Calculated properties

Lu₂AuO₂Br₃ (P1̄, triclinic) | r2SCAN | formation energy: -2.36 eV per atom
La₃Cu₄Sn₄ (Immm, orthorhombic) | r2SCAN | total magnetic moment per atom: 0.00 μ_B/atom
Tb₆Co₂Ga (Immm, orthorhombic) | r2SCAN | theoretical density: 8.59 g cm⁻³ | energy above the convex hull of competing phases: 16 meV atom⁻¹ | total density of states (TDOS) at E_F: 0.62 per eV per atom
TlAg2AsS4 (I222) | r2SCAN+rVV10 | formation energy: -0.22 eV per atom
Rh6Al7 (R-3m) | PBE | average volume per atom: 14.3 A^3/atom
NaLuSi₂O₄(OH)₄ (C2, monoclinic) | r2SCAN+rVV10 | total magnetic moment per atom: 0.00 μ_B/atom
MnCrO(AsO4) (C2/c) | r2SCAN | total magnetic moment per atom: 0.25 μ_B/atom
cadmium metaarsenate (P3̄1m, trigonal) | r2SCAN | theoretical density: 5.97 g cm⁻³ | energy above the convex hull of competing phases: -65 meV atom⁻¹ | E_coh: 4.06 eV per atom
LiSi₂B (C222₁, orthorhombic) | PBE | average volume per atom: 13.2 A^3/atom
TiOsS₂I₂ (Imm2, orthorhombic) | HSE06 | theoretical E_g^dir: 1.31 eV
AgLuTe₂ (P3m1, trigonal) | r2SCAN | formation energy: -0.98 eV per atom
zirconium nitride (P6₃/mmc, hexagonal), ISPIN = 1 | r2SCAN | average volume per atom: 12.2 A^3/atom; vs experiment: ZrN (Fm-3m): volume 11.99 Å³/atom (diffraction)
Rb₄Cr₃Cl₁₀ (I4/mmm, tetragonal) | r2SCAN+U+rVV10 | average volume per atom: 25.8 A^3/atom
iron germanium sulfide (I4̄2m, tetragonal) | r2SCAN | largest site-resolved magnetic moment: 3.28 μB | saturation magnetization: 0.00 T | min(E_non-FM) − E_FM: -97.7 meV per magnetic atom; vs experiment: Fe2GeS4 (phase not stated): ordered moment 3.6 μB (for Fe, 4.2 K, Fe II site)
CsCdBrCl₂ (P4/mmm, tetragonal) | HSE06 | theoretical band-gap energy: 2.61 eV
bismuth sulfoiodide (Pnma, orthorhombic) | HSE06 | theoretical E_g^dir: 2.61 eV
Mn₃BiSb₂ (Cmcm, orthorhombic) | r2SCAN | total magnetic moment per atom: 1.90 μ_B/atom
KAgO (I4/mmm, tetragonal) | DD-r2SCANH with spin-orbit coupling | DD-r²SCANH E_g(min. direct) − E_g(fundamental): 0.03 eV
CdCrF₄ (I4/mcm, tetragonal) | r2SCAN+U | average volume per atom: 12.7 A^3/atom
Sc₆Rh₈Pt₈Si₇ (Fm3̄m, cubic) | r2SCAN | average volume per atom: 15.1 A^3/atom
LiCrH₂ (C2/m, monoclinic) | r2SCAN | total magnetic moment per atom: 0.00 μ_B/atom
Mn4B3C (Amm2) | PBE | theoretical density: 6.72 g cm⁻³ | energy above the convex hull of competing phases: 118 meV atom⁻¹ | E_coh: 5.55 eV per atom | total density of states (TDOS) at E_F: 0.38 per eV per atom
Cs₂(N₃)Br (P4/mbm, tetragonal) | r2SCAN+rVV10 | theoretical density: 4.03 g cm⁻³ | energy above the convex hull of competing phases: -7 meV atom⁻¹ | E_coh: 3.77 eV per atom
Hf₅Sn₂Te₃Se₉ (Cm, monoclinic) | HSE06 | theoretical E_g^dir: 0.98 eV